DFT results

La2AgCu, (110) thin film, ≈8 Å thick, Ag → Li substitution at the outermost Ag sites
functional: DFT (PBEsol)
calculated band-gap energy: 0.00 eV

NaAuO2 (P2_1/m), Li dopant on a Na site (LiNa), substitution level 1/8
functional: PBE0@PBE
calculated widest gap in the density of states around EF: 3.582 eV
calculated E_gap (HOMO-LUMO): 3.582 eV

Zn7S4Te3 (R3m), Se substituting for Te (site 1 of 3), 1 in 9
functional: HSE06 hybrid DFT
remark: doubtful: it includes the strain energy of another functional's geometry
substitution energy: -0.77 eV

CdSbP (C2), Bi substituting for Sb, 1 in 8
functional: mTASK
calculated widest gap in the density of states around EF: 0.748 eV
calculated E_gap (HOMO-LUMO): 0.748 eV

ZrTiSe4 (P2/m)
functional: rev-vdW-DF2
cell volume per atom: 23.3 Å³/atom
experiment: volume = 23.13 Å³/atom (diffraction)

AgCu3 (P4/nmm)
functional: EAM (force field)
c44: 67.35 GPa
Poisson's ratio from the Hill-averaged bulk and shear moduli: 0.351
polycrystalline longitudinal sound velocity: 4.626 km s⁻¹
transverse elastic wave velocity in the polycrystal: 2.218 km s⁻¹
Debye temperature ΘD from the average sound velocity: 314.4 K

trigonal LiNbO3, Bi dopant on a Li site (BiLi), substitution level 1/8
functional: AM05
remark: doubtful: it includes the strain energy of another functional's geometry
substitution energy: 5.03 eV

Hf3AlC (Cmcm)
functional: r2SCAN meta-GGA
crystal density: 11.04 g/cm3
average nearest-neighbor distance ⟨dNN⟩: 2.395 angstrom
cell parameter a: 3.348 angstrom
b-axis lattice constant: 11.47 angstrom
unit-cell parameter c: 9.003 angstrom
mean interatomic distance between hafnium and its 2 nearest neighbouring atoms: 2.276 angstrom